Ta3 V5 (P4/mmm, #123) / PBEsol / heat of formation: 0.03 eV per atom
strontium orthoplumbate (I4/mmm, #139) / r²SCAN / heat of formation: -2.22 eV per atom [expt.: Sr2PbO4 (Pbam): formation enthalpy -1565 kJ/mol (powder, 298.15 K, isoperibol solution calorimetry in 6M HCl)]
Ge1 Rh7 (Pmm2, #25) / MACE-MPA-0 (machine-learned potential) / heat of formation: -0.09 eV per atom
Al3 As1 In1 Sb3 (R3m, #160) / PBEsol / heat of formation: -0.15 eV per atom
Cd3 S3 Te1 Zn1 (Amm2, #38) / HSE06 (remark: doubtful: it includes the strain energy of another functional's geometry) / heat of formation: -0.49 eV per atom
TiC (Cmmm) / PET-OMat-S (machine-learned potential) / heat of formation: -0.08 eV per atom [expt.: TiC (NaCl type, Fm-3m): formation enthalpy -183.8 kJ/mol]
Al1 C1 W2 (P6₃/mmc, #194) / PBEsol / heat of formation: -0.03 eV per atom
ordered GaTe₀.₅Se₀.₅ (P3m1, #156) / r2SCAN+rVV10 / heat of formation: -0.51 eV per atom
Sr2Pt4Si3 (I-4m2) / PET-OMat-S (machine-learned potential) / heat of formation: -0.87 eV per atom
Br6 Ca1 K2 Pb1 (Fm-3m, #225) / LDA (remark: doubtful: it includes the strain energy of another functional's geometry) / heat of formation: -1.74 eV per atom
ordered Sc₄.₅In₁.₅N (P-3m1, #164) / PBEsol / heat of formation: -0.96 eV per atom
Sc6PtTe2 (P-62m) / r²SCAN / heat of formation: -0.98 eV per atom
S4 Se2 Ta1 V2 (P3m1, #156) / rev-vdW-DF2 / heat of formation: -0.91 eV per atom
Ni2 Si2 Ta1 (I4/mmm, #139) / PBEsol / heat of formation: -0.58 eV per atom
Ba2 Ge1 Si1 Te6 (P-1, #2), P-1-type order, 0% pairs of dissimilar atoms / BEEF-vdW (remark: doubtful: it includes the strain energy of another functional's geometry) / heat of formation: -0.73 eV per atom
Pb1 Sn4 Te5 (C2/m, #12) / PET-OMat-S (machine-learned potential) / heat of formation: -0.32 eV per atom
Al1 Ga1 Mg1 S1 Se2 Te1 (P1, #1) / PBEsol / heat of formation: -0.79 eV per atom
Nb3 Ru4 Zn1 (R-3m, #166) / PET-OMat-S (machine-learned potential) / heat of formation: -0.26 eV per atom
Nb2 Sb4 Si4 Ta1 W1 (I4mm, #107) / PET-OMat-S (machine-learned potential) / heat of formation: -0.26 eV per atom
Co1 In1 Sc3 (P6₃/mmc, #194) / SCAN (remark: doubtful: it includes the strain energy of another functional's geometry) / heat of formation: -0.40 eV per atom
Al2 Cu1 Li1 S2 Se2 (C2, #5) / r2SCAN+rVV10 (remark: doubtful: it includes the strain energy of another functional's geometry) / heat of formation: -1.13 eV per atom
Pd2 Ta1 (Immm, #71) / RPA@PBEsol (remark: doubtful: it includes the strain energy of another functional's geometry) / heat of formation: -0.51 eV per atom
Cr2 Mg1 O6 Ta1 (R3, #146) / r²SCAN (remark: doubtful: the run may have ended in a false, metastable or unconverged electronic or spin state) / heat of formation: -2.64 eV per atom
TaCoPtAl (F-43m) / MACE-MPA-0 (machine-learned potential) / heat of formation: -0.49 eV per atom
Pt6In8Si (R-3) / PBEsol / heat of formation: -0.49 eV per atom
Au1 Pd1 Tl1 Zr1 (F-43m, #216) / RPA@r2SCAN / heat of formation: -0.43 eV per atom
Au1 V1 (P4/mmm, #123) / r2SCAN+SOC (remark: not the ground state; doubtful: it includes the strain energy of another functional's geometry) / heat of formation: 0.03 eV per atom
La3 Ru2 Si3 (C2/m, #12) / HSE06 (remark: doubtful: it includes the strain energy of another functional's geometry) / heat of formation: -0.69 eV per atom
Pd2 Si3 Zr3 (Cmcm, #63) / PET-OMat-S (machine-learned potential) / heat of formation: -0.96 eV per atom
C12H14Cl2P2O8 (P-1) / LDA (remark: doubtful: it includes the strain energy of another functional's geometry) / heat of formation: -0.14 eV per atom
Hf4Ir3RhPt4Zn4 (P-43m) / vdW-DF-cx (remark: doubtful: it includes the strain energy of another functional's geometry) / heat of formation: -0.82 eV per atom
Li1 Ru2 Sc4 (R-3m, #166) / LDA / heat of formation: -0.36 eV per atom